Q: What does PBEsol give for CaRhCoP₂ (space group No. 119) ((100) plane strained biaxially by +1.5%, remaining dimensions unchanged)?
A: The spin polarization P close to the Fermi level is 18.94 %, the maximum local spin moment is 0.557 μ_B and the half-trace of the in-plane stress tensor (compression negative) is 4.070 GPa.

Q: What does r²SCAN+D3(BJ) give for ordered Al₀.₇₅Ga₀.₂₅GeSe (space group No. 6)?
A: The calculated energy gap is 1.01 eV.

Task: estimate the LDA result for TeAsI (space group No. 12) (remark: doubtful: it includes the strain energy of another functional's geometry).
Answer: ΔE relative to P3m1 26.42 meV atom⁻¹

Q: What does r²SCAN+rVV10 give for C₈H₁₂Cl₄N₄O₂V₂ (space group No. 2) (under an applied pressure of 1 GPa)?
A: The volume per atom is 11.8 A^3/atom.
In experiments on C8H12Cl4N4O2V2 (P-1) at ambient pressure, the volume is 13.76 Å³/atom (120 K, diffraction).